Computed values

Crystal & Space group & Theory & Remark & Magnetic moment [μB per atom] & experiment \\
\hline
ScGaO2 & P-3m1 & r2SCAN meta-GGA & - & 0.0 & - \\
Pd2SnRuTe6 & R-3m & r2SCAN+rVV10 & - & 0.0 & - \\
B6CeFeMn & No. 44 & r2SCAN meta-GGA & - & 0.0 & - \\
RbS3Ta & No. 186 & HSEsol & - & 0.0 & - \\
La2Mg3N4 & No. 15 & r2SCAN meta-GGA & - & 0.0 & - \\
ClCoO3Sr2 & No. 67 & r2SCAN+U+rVV10 & - & 0.0 & - \\
zinc-blende AlP & F-43m & DFT (PBEsol) & - & 0.0 & - \\
GeMnTi & No. 189 & DFT (PBEsol) & - & 0.0 & - \\
Co2RhSb3 & No. 187 & r2SCAN+rVV10 & - & 0.0 & - \\
AlMo16S32Ti4 & No. 215 & r2SCAN meta-GGA & the magnetic order is undecided & 0.1 & - \\
IrO5Ru2 & No. 83 & r2SCAN meta-GGA & - & 0.1 & - \\
Sc5Pd2Bi & I4/mcm & r2SCAN meta-GGA & - & 0.0 & - \\
lithium copper vanadate & No. 74 & r2SCAN+U & - & 0.0 & saturation moment per atom = 0.1643 μB (single crystal, in a saturating field, along c, 1.3 K, pulsed-field magnetisation) \\
In3O6Y & No. 11 & r2SCAN meta-GGA & - & 0.0 & - \\
Mo2N4Zr & No. 60 & r2SCAN meta-GGA & - & 0.0 & - \\
AlCo8 & No. 139 & r2SCAN meta-GGA & - & 1.5 & - \\
Cd4CuNi3Zn4 & No. 6 & r2SCAN+rVV10 & - & 0.0 & - \\
MoN4Ti2 & No. 194 & r2SCAN meta-GGA & - & 0.0 & - \\
BiF2NOPo & No. 25 & r2SCAN meta-GGA & - & 0.0 & - \\
O2Sr3 & No. 164 & r2SCAN meta-GGA & - & 0.0 & - \\
C3GaN5 & No. 59 & r2SCAN+rVV10 & - & 0.0 & - \\
MgNSc & No. 129 & r2SCAN+rVV10 & - & 0.0 & - \\
Ag2BiO6Sn & No. 5 & r2SCAN meta-GGA & - & 0.0 & - \\
N2S3Sr2Zr2 & No. 12 & r2SCAN meta-GGA & - & 0.0 & - \\